Calculated properties

- Al$_6$GaSbAs$_6$ [No. 8]: PET-MAD-S 1.6 (machine-learned potential) G$_H$ 37.76 GPa, Hill-averaged Young's modulus 94.68 GPa, isotropic Poisson ratio (VRH) 0.254, empirically predicted hardness H$_V$ 5.701 GPa, longitudinal acoustic velocity (polycrystalline average) 5.346 km s⁻¹, shear sound speed (polycrystalline) 3.071 km s⁻¹
- SnF$_2$Br$_2$ [No. 65], -1.2% (010) biaxial strain: rVV10 lowest Γ-point phonon frequency excluding acoustic modes (imaginary reported as negative) 47.12 cm^-1
- WHfO$_5$ [No. 6]: PET-OMAD-S (machine-learned potential) atomic volume 14 Å3/atom
- LiSbTi$_2$S$_6$ [No. 146], [0001] axis strained uniaxially by +0.75%: PBE calculated E$_g$ 0.6 eV
- 1T-VLiS$_2$: MACE-MPA-0 (machine-learned potential) (remark: not the ground state) E$_{form}$ -1.1 eV per atom
- Cd$_5$ZnTe$_6$ [No. 157], +2% (0001) biaxial strain: r²SCAN out-of-plane strain ε$_⊥$ for the (0001) orientation -1.379 %
- zinc-blende ZnS [F-43m], -3.6% biaxial strain in the (001) plane: r²SCAN atomic volume 19 Å3/atom [experiment: unstrained ZnS (F-43m): volume 19.09 Å³/atom (diffraction)]
- Ni$_3$Fe$_2$ [No. 164], -3% (0001) biaxial strain: EAM (force field) atomic volume 10 Å3/atom
- RbPb2PBr2 [P-6m2], -2% biaxial strain in the (0001) plane: RPBE (remark: without LO-TO splitting) highest Γ-point phonon frequency 209 cm^-1
- SnSi$_4$C$_5$ [No. 156]: MACE-MPA-0+D3(BJ) (machine-learned potential) elastic constant C$_{44}$ 99.78 GPa
- diopside (MgCaSi$_2$O$_6$): PBEsol (remark: without LO-TO splitting) highest Γ-point phonon frequency 1044 cm^-1 [experiment: highest zone-centre phonon 1074 cm⁻¹ (powder, FTIR absorption peak)]
- Ni$_4$YTb [No. 216], -2% (001) biaxial strain: PET-OMat-S (machine-learned potential) strain energy E$_s$ 6.026 meV per atom, mean in-plane stress σ$_∥$ (positive = tensile) -3.305 GPa
- CsCu2Br3 [Cmcm]: PBEsol CBM effective mass 0.30 m_0
- V$_3$WO$_8$ [No. 12]: MACE-MPA-0 (machine-learned potential) lowest Γ-point phonon frequency excluding acoustic modes (imaginary reported as negative) -314.4 cm^-1
- Cu$_2$Sc [No. 139]: PBE electronic density of states near the Fermi level (within about 0.2 eV) 0.382 states/eV per atom, mean magnitude of the group velocity on the Fermi surface 5.020 10⁵ m/s
- GaInP$_2$ [No. 26]: PBE hole effective mass (harmonic mean over directions) 0.178 m_0
- Ru$_2$N [No. 141]: rev-vdW-DF2 electronic density of states near the Fermi level (within about 0.2 eV) 1.196 states/eV per atom
- LiNbO3-type SnMnO$_3$, external pressure of 2.5 GPa: RPBE largest single-site spin moment (m$_{max}$) 3.997 μ_B
- wurtzite AlN [No. 186], [0001] axis strained uniaxially by -1%: PBEsol calculated E$_g$ 4.1 eV [experiment: unstrained AlN (wurtzite, P63mc): band gap 6.09 eV (single crystal, 10 K, spectroscopic ellipsometry and photoluminescence)]
- Al$_6$Zr$_3$Hf$_3$C$_{10}$ [No. 156], external pressure of 10 GPa: vdW-DF2 electronic density of states near the Fermi level (within about 0.4 eV) 0.087 states/eV per atom
- MoNi$_2$ [No. 194]: PET-OMat-S (machine-learned potential) E$_{form}$ 0.0 eV per atom
- 3R-MoSe$_2$: rVV10 calculated E$_g$ 0.8 eV [experiment: MoSe2 (R3m): optical gap 1.54 eV (nanostructure, 1 layer, photoluminescence)]
- ScInO3 [Cm]: SevenNet-l3i5 (machine-learned potential) G$_H$ 39.02 GPa, Hill-averaged Young's modulus 106.6 GPa, isotropic Poisson ratio (VRH) 0.366, longitudinal acoustic velocity (polycrystalline average) 5.911 km s⁻¹, shear sound speed (polycrystalline) 2.718 km s⁻¹, Debye temperature derived from elastic moduli 387.1 K
- β-Y2Si2O7 [C2/m], +1.5% uniaxial strain along [010], other dimensions held: AM05 calculated minimum vertical band gap 4.817 eV
- ScSbSeTe$_2$ [No. 160], (0001)-plane biaxial strain: -3%, cell clamped out of plane: LDA (remark: doubtful) electronic density of states near the Fermi level (within about 0.2 eV) 0.049 states/eV per atom
- Co$_2$PdFe [No. 139], -1.2% (001) biaxial strain: EAM (force field) atomic volume 12 Å3/atom
- Zn$_{17}$Lu$_2$ [No. 166], (0001)-plane biaxial strain: +2.4%, cell clamped out of plane: r²SCAN electronic density of states near the Fermi level (within about 0.4 eV) 0.222 states/eV per atom, strain energy E$_s$ 12.11 meV per atom, mean in-plane stress σ$_∥$ (positive = tensile) 5.032 GPa
- NbTi$_4$N$_5$ [No. 166]: PBE electronic density of states near the Fermi level (within about 0.2 eV) 0.434 states/eV per atom
- AlNi$_4$Ti [No. 216]: LAK electronic density of states near the Fermi level (within about 0.2 eV) 0.722 states/eV per atom
- Sn$_2$In$_3$CuAg$_2$ [No. 6], shear strain of +1.5% between the [010] and [100] directions: PBE average distance from each atom to its closest neighbor 2.759 angstrom, minimum first-shell coordination distance d$_{min}$ of Ag 2.815 angstrom, maximum distance from Ag to its first-shell neighbors 3.284 angstrom
- GaAlO3 [Cm]: PBE lattice parameter a 12.22 angstrom, lattice parameter b 3.009 angstrom, length of lattice vector c 5.770 angstrom, density ρ 4.664 g/cc, average distance from each atom to its closest neighbor 1.841 angstrom, β angle of the conventional unit cell 103.8 degrees
- HfBe$_{12}$ [No. 139]: LDA (remark: doubtful: it includes the strain energy of another functional's geometry) E$_{form}$ -0.1 eV per atom